Computed values

Task: estimate the DFT-PBE result for In6GaTe6Se (R3m) (-1% biaxial strain in the (0001) plane).
Answer: density of states within about 0.4 eV of the Fermi level 0.393 states/eV per atom

Task: estimate the WC result for PbP (Fm-3m) (at 4 GPa).
Answer: bulk modulus 85 GPa

Q: What does DFT-PBEsol give for Ba2ZrTiO6 (P4/mmm)?
A: The theoretical band gap is 2.19 eV.
In the lab, Ba2ZrTiO6 (alloy, Pm-3m) shows a band gap of 3.3 eV (diffuse reflectance).

Q: What does PBE+rVV10L give for W3NbS7Se (P3m1) (remark: doubtful: it includes the strain energy of another functional's geometry)?
A: The formation energy is -0.88 eV/atom.

Q: What does PBE+D3(BJ) give for InScO3 (P3m1) (remark: doubtful)?
A: The mean electronic relative permittivity is 5.544 and the long-wavelength refractive index (mean over directions) is 2.355.

Task: estimate the SevenNet-l3i5 (machine-learned potential) result for AuGaSSe (R3m).
Answer: formation energy -0.13 eV/atom

Task: estimate the DFT-PBE result for PbSiO4 (Cmmm).
Answer: volume 11.2 Å³/atom

Q: What does PBEsol+U give for cubic PbMoO3 (remark: without LO-TO splitting)?
A: The highest zone-center phonon frequency is 607 cm-1.